Computed values

willemite-II silicon nitride, Al_Si, 16.7% Al
functional: DFT-HSE06
computed widest gap near the Fermi level: 4.686 eV
computed gap between filled and empty levels: 0.000 eV
net spin moment of the cell: 1 μB
largest spin moment on one atom: 0.117 μB
experiment: undoped Si3N4 (amorphous): band gap = 5.0 eV (stoichiometric)

S₄SnTi (P3̄m1), under -1.2% of biaxial strain in the (0001) plane
functional: r²SCAN+rVV10
computed widest gap near the Fermi level: 0.498 eV
computed gap between filled and empty levels: 0.498 eV

Ga₃InN₄ (P6₃mc), Al_Ga, 1 in 12
functional: HSE06@PBE
computed widest gap near the Fermi level: 2.458 eV
computed gap between filled and empty levels: 2.458 eV
experiment: Ga3InN4 (alloy, P63mc): band gap = 2.55 eV (film, 105 nm, 295 K, optical transmission)

sinoite (disilicon dinitride oxide), neutral V_Si, 30-atom cell
functional: DFT-PBEsol
computed widest gap near the Fermi level: 4.241 eV
computed gap between filled and empty levels: 0.174 eV

BaCdPF (P4/nmm), neutral F vacancy, 32-atom cell
functional: PBE+D3(BJ)
computed widest gap near the Fermi level: 0.880 eV
computed gap between filled and empty levels: 0.000 eV

In2GaAlN4 (I-4), Cd substituting for Ga, 1 in 4
functional: PBEsol+D3(BJ)
remark: doubtful
computed widest gap near the Fermi level: 0.501 eV

GeSe, sheet
functional: HSE06@PBE
computed widest gap near the Fermi level: 1.634 eV
computed gap between filled and empty levels: 1.634 eV

HLuS (P4/nmm), neutral V_S, 24-atom cell
functional: DFT-r2SCAN
computed widest gap near the Fermi level: 1.048 eV
computed gap between filled and empty levels: 0.000 eV

RuSbTa (F4̄3m), Mn_Ru, 1 in 8
functional: PBE0
computed widest gap near the Fermi level: 0.460 eV
computed gap between filled and empty levels: 0.000 eV
net spin moment of the cell: 1 μB
largest spin moment on one atom: 2.247 μB

In₃O₆Sc (R3), Zn_In (site 3 of 3), 1 in 12
functional: DFT (LDA)
computed widest gap near the Fermi level: 2.235 eV
computed gap between filled and empty levels: 0.000 eV

MnBi2Te4 (R-3m), neutral Te vacancy (3-fold site), under +3% of biaxial strain in the (0001) plane, 28-atom cell
functional: rev-vdW-DF2
computed widest gap near the Fermi level: 0.208 eV
computed gap between filled and empty levels: 0.208 eV
experiment: undoped MnBi2Te4 (R-3m): band gap = 0.17 eV (single crystal, 30 K, infrared interband onset)

CaH₆OsSr (F4̄3m), Ru_Os, 1 in 4
functional: HSE06@PBE
computed widest gap near the Fermi level: 3.686 eV
computed gap between filled and empty levels: 3.686 eV

O₄SiSn (Cmmm), F_O (next to 1 Si), under +0.8% of biaxial strain in the (001) plane ({001} on the underlying tetragonal axes), 25% F
functional: r²SCAN+D3(BJ)
computed widest gap near the Fermi level: 1.233 eV
computed gap between filled and empty levels: 0.000 eV

Sb2Se2Te (R-3m), Mg substituting for Sb, 12.5% Mg
functional: DFT (LDA)
computed widest gap near the Fermi level: 0.376 eV
computed gap between filled and empty levels: 0.000 eV

stishovite (silica)
functional: DFT-r2SCAN
computed widest gap near the Fermi level: 6.307 eV
computed gap between filled and empty levels: 6.307 eV
experiment: optical gap = 8.75 eV (single crystal, 290 K, optical absorption threshold)

Hf₂SSe₃ (P3̄m1), As_S, 1 in 6
functional: r²SCAN+D3(BJ)
computed widest gap near the Fermi level: 0.648 eV
computed gap between filled and empty levels: 0.000 eV
experiment: undoped Hf2SSe3 (alloy, P-3m1): band gap = 1.35 eV (300 K, optical absorption edge)

Ge₄N₈SiSn (Pm), neutral Cuᵢ, 28-atom cell
functional: DFT-PBEsol
computed widest gap near the Fermi level: 0.884 eV
computed gap between filled and empty levels: 0.000 eV

cesium monosilicide (I4₁/acd)
functional: DFT-PBEsol
computed widest gap near the Fermi level: 1.089 eV
computed gap between filled and empty levels: 1.089 eV

GeSi3O8 (Cmmm)
functional: DFT-PBEsol
computed widest gap near the Fermi level: 3.877 eV
computed gap between filled and empty levels: 3.877 eV

Al₃As₂GaP₂ (P1)
functional: DFT-PBEsol
computed widest gap near the Fermi level: 1.316 eV
computed gap between filled and empty levels: 1.316 eV

As₄Si₃ (P4̄3m), neutral V_Si, 28-atom cell
functional: DFT-HSE06
computed widest gap near the Fermi level: 0.864 eV
computed gap between filled and empty levels: 0.864 eV

Ge₃Si (R3m)
functional: revPBE
computed widest gap near the Fermi level: 0.430 eV
computed gap between filled and empty levels: 0.430 eV

zinc sulphide (P4₂/mnm), neutral Hᵢ, 32-atom cell
functional: revPBE
computed widest gap near the Fermi level: 1.458 eV
computed gap between filled and empty levels: 0.580 eV
experiment: undoped ZnS (β, F-43m): band gap = 3.6 eV (0 K)

Ba₄O₁₀PtTi₂ (Cmce), neutral Hᵢ, 34-atom cell
functional: PBEsol0
computed widest gap near the Fermi level: 3.098 eV
computed gap between filled and empty levels: 3.098 eV
net spin moment of the cell: 1 μB
largest spin moment on one atom: 0.467 μB